DFT results

Compound & Space group & Method & Remark & Highest zone-center phonon frequency [cm⁻¹] & experiment \\
\hline
rock-salt CrN & Fm-3m & LAK & without LO-TO splitting & 413 & CrN (Fm-3m): highest zone-centre phonon 403 cm⁻¹ (film, 300 K, far-infrared ellipsometry) \\